We ran r²SCAN on ReMoS2Se2 (P-6m2) and found that its magnetization M is 0.12 μB per atom.
We ran GGA-PBE on NaLaVO4 (I4mm) and found that its cell volume per atom is 12.6 Å3/atom.
When Ba3SnTi2O9 (P4/mmm) (at 16 GPa) is calculated with GGA-PBE, the cell volume per atom is 12.4 Å3/atom.
When gamma-WO3 (under biaxial strain of -1.2% in the (100) plane) is calculated with MACE-MPA-0 (machine-learned potential), the cell volume per atom is 14.1 Å3/atom. As measured, unstrained WO3 (P21/c) has a volume of 13.22 Å³/atom (diffraction).
When InGa2BSb4 (P3m1) is calculated with GGA-PBE (remark: doubtful), the density of states within about 0.2 eV of the Fermi energy is 0.100 states/eV per atom.
We ran GFN1-xTB (tight binding) on GaAl3P3As (R3m) (uniaxially strained by +3% along [0001]) and found that its ΔE vs. the undeformed cell is 6.868 meV per atom and its σ (uniaxial, tension positive) is 3.352 GPa.
When BaLuAl4Ge4 (P2/m) is calculated with GGA-PBE, the ΔH_f is -0.34 eV/atom.
We ran r²SCAN on ZrNb2TiSi4 (Pmm2) (remark: doubtful: it includes the strain energy of another functional's geometry) and found that its ΔH_f is -0.43 eV/atom.
We ran GGA-PBEsol on Sn2GePb7 (Imm2) and found that its ΔH_f is 0.26 eV/atom.
When hexagonal diamond Si is calculated with r²SCAN, the compression modulus is 97 GPa. When Si (phase not stated) is measured, the bulk modulus is 97.8 GPa (isothermal, zero pressure).
We ran SCAN on K2SeBr6 (Fm-3m) (remark: doubtful: it includes the strain energy of another functional's geometry) and found that its ΔH_f is -1.15 eV/atom.
When ZrCrN2 (P4/mmm) is calculated with GGA-PBEsol, the D_calc is 6.774 g cm⁻³, the mean NN distance is 2.176 Å, the a-axis lattice constant is 3.106 Å, the c lattice constant is 4.351 Å and the ⟨d⟩ from the Cr site to its 6 NNs is 2.189 Å.
When a 2D slab of CdFePBr is calculated with DFT-LDA (remark: not the ground state), the magnetization M is 0.77 μB per atom.
When SnSSe (C2/m) (uniaxially strained by +1% along [010]) is calculated with DFT-LDA, the cell volume per atom is 23.4 Å3/atom.
We ran DFT-LDA on matlockite (PbFCl) (P4/nmm) ((001) in-plane biaxial strain of +3%, no out-of-plane cell relaxation) and found that its calculated band gap is 3.04 eV. In experiments on unstrained PbFCl (P4/nmm), the band gap is 5.2 eV (single crystal, reflection spectroscopy).
We ran SevenNet-l3i5 (machine-learned potential) on Cs4RuPtF12 (P-3m1) and found that its G_VRH is 6.29 GPa, its Hill-averaged Young's modulus is 16.80 GPa, its elastic constant C11 is 35.71 GPa, its elastic constant C12 is 15.51 GPa, its elastic constant C13 is 10.15 GPa and its elastic constant C33 is 19.30 GPa.
We ran r²SCAN+D3(BJ) on SnCl4 (P2/c) (under biaxial strain of +2.4% in the (001) plane) and found that its ΔE vs. the undeformed cell is 1.296 meV per atom and its average in-plane stress (tensile positive) is 0.472 GPa.
When MgIn2HfO6 (P-3m1) (+2.25% uniaxial strain along [11-20], other dimensions held) is calculated with GGA-PBEsol, the ΔE vs. the undeformed cell is 3.888 meV per atom and the σ (uniaxial, tension positive) is 4.353 GPa.
We ran GGA-PBE on ScCuS2 (P3m1) (at 6 GPa) and found that its a-axis lattice constant is 3.679 Å, its c lattice constant is 5.902 Å, its D_calc is 4.143 g cm⁻³, its mean NN distance is 2.310 Å, its shortest bond length from Cu to its first coordination sphere is 2.228 Å and its longest Cu bond length in the first coordination shell is 2.270 Å. Experimentally, ScCuS2 (trigonal, P3m1) at ambient pressure has a = 3.733, c = 6.098 Å (single crystal).
We ran PBE+D3(BJ) on ZnSiAsSb (R3m) (under biaxial strain of -1% in the (0001) plane) and found that its density of states within about 0.2 eV of the Fermi energy is 0.345 states/eV per atom and its mean Fermi speed is 4.441 10⁵ m/s.
When Ti3SiO8 (C2/m) (same cell size and shape as Ge3SiO8) is calculated with GGA-PBEsol, the mean NN distance is 1.809 Å and the ⟨d⟩ from the Ti site to its 6 NNs is 1.908 Å.
We ran PET-MAD-S 1.6 (machine-learned potential) on Cd3SeTe2 (P3m1) (uniaxially strained by -3.6% along [0001]) (remark: without LO-TO splitting) and found that its highest optical phonon frequency at Γ is 181 cm⁻¹.
We ran GGA-PBE on Y6InGaN8 (C2/m) and found that its D_calc is 6.199 g cm⁻³, its mean NN distance is 2.379 Å, its a-axis lattice constant is 21.91 Å, its b is 3.431 Å, its c lattice constant is 5.939 Å and its conventional-cell β is 95.13 °.
We ran GW (G₀W₀@LDA) on wurtzite GaN (P6_3mc) and found that its calculated band gap is 2.93 eV. Experiment gives GaN (P63mc) a band gap of 3.4 eV (hexagonal).